Simulation summary

r2SCAN+SOC gives Sb substituting for Si in LaCu2GeSi (space group I4mm) (1 in 5) a DOS within ~0.4 eV of E_F of 0.240 states/eV per atom.
r2SCAN meta-GGA predicts that Sc2HfPt9 (space group P4/mmm) has a unit-cell parameter a of 3.995 Å and a cell length c of 11.93 Å.
DFT (PBEsol) gives the (110) surface of Ca2LaNi (space group P4mm) (5.0 Å film) an E_vac − E_F of 2.78 eV.
r2SCAN+SOC predicts that cubic CaScZnGa (space group F-43m) has a DOS within ~0.2 eV of E_F of 0.460 states/eV per atom and an average Fermi velocity of 4.873 10⁵ m/s.
DFT (PBEsol) predicts that tetragonal In2Ga3As4Sb (space group I-4m2) has a bulk modulus B_0 of 59 GPa.
r2SCAN0 gives a neutral Ga vacancy (site 4 of 4) in monoclinic In2Ga4P5Sb (space group Cm) (36-site supercell) (remark: doubtful: the k-mesh, or the interpolation on it, may be too coarse) a calculated maximum bandgap in the neighbourhood of the Fermi energy of 1.276 eV.
DFT (PBEsol) gives a (10-10) film of Na3Ba3AsSb2 (about 7 Å thick (on the ordered crystal's own axes)) an EA of 2.64 eV.
EV93 predicts that a two-dimensional crystal of trigonal germanium monosulfide (space group P3m1) (1-layer slab) (remark: doubtful) has an EA of 3.50 eV. When GeS (Pnma) is measured, the electron affinity is 4.11 eV (photoemission ionisation energy minus band gap).
optPBE-vdW gives hexagonal MnAu3 (space group P63/mmc) (remark: not the ground state; doubtful: it includes the strain energy of another functional's geometry) a heat of formation of -0.01 eV per atom.
revTPSS gives Mg6In2Ga (space group P-62m) (remark: doubtful) a DOS within ~0.4 eV of E_F of 0.324 states/eV per atom.
DFT-LDA predicts that a (001)-oriented orthorhombic Ta2NbC3 surface (space group Cmcm) (d_slab = 6.7 Å) (remark: doubtful: it includes the strain energy of another functional's geometry) has an E_surf of 2.15 J m⁻².
optB88-vdW gives a (010)-oriented orthorhombic Ti2TaAl3 surface (space group Cmmm) (d_slab = 17.8 Å) (remark: doubtful: it includes the strain energy of another functional's geometry) an E_surf of 1.67 J m⁻².
vdW-DF3-opt2 predicts that the (110) surface of GaAl4N5 (space group I4/m) (4.6 Å film) has an EA of 3.88 eV.
r2SCAN+rVV10 predicts that Cr replacing Sn in orthorhombic cadmium orthostannate (space group Pbam) (1/4 substitution) has a net spin magnetization integrated over the cell of 2 μB and a highest spin magnetic moment among all atomic sites of 1.834 μB.
DFT (PBEsol) predicts that V substituting for Hf (site 1 of 2) in Hf4Zr2C5 (space group R-3m) (1 in 12) has a substitution energy E_sub of -0.18 eV.
SCAN+rVV10 gives a (11-20)-oriented rhombohedral CsEuS2 surface (space group R-3m) (d_slab = 4.1 Å) an E_vac − E_VBM of 4.65 eV.
HSE06 hybrid DFT gives a (11-20)-oriented hexagonal Au2SnBi surface (space group P-6m2) (d_slab = 4.5 Å) a calculated band gap E_g of 0.00 eV.
rVV10 predicts that monoclinic Sn4PtS8Se2 (space group Cm) has a heat of formation of -0.46 eV per atom.
r2SCAN meta-GGA predicts that a (110)-oriented orthorhombic cesium peroxide surface (space group Cmce) (d_slab = 10.6 Å) has an E_vac − E_VBM of 2.05 eV.
AM05 predicts that tetragonal CaGa3Al (space group I4mm) has a DOS within ~0.4 eV of E_F of 0.239 states/eV per atom.
HSE06 hybrid DFT gives Nb substituting for Mo in MoPt2Cu (space group P4/mmm) (1 in 8) a substitution energy E_sub of -1.10 eV.
r2SCAN meta-GGA predicts that monoclinic ordered GaAs0.75Sb0.25 (space group Pm) has a cell volume per atom of 24.2 Å³/atom.
rMS-RPBEl gives a neutral Si-on-Co antisite (5-fold site) in monoclinic Zr2Co3Si5 (space group C2/c) (40-site supercell) a DOS within ~0.4 eV of E_F of 0.321 states/eV per atom, a spin polarisation in the vicinity of the Fermi level of -3.05 %, a net spin magnetization integrated over the cell of 1.416 μB and a highest spin magnetic moment among all atomic sites of 0.426 μB.
HSE06 hybrid DFT predicts that tetragonal Nb3MoCo2Cu2 (space group P4mm) has a calculated band gap E_g of 0.00 eV.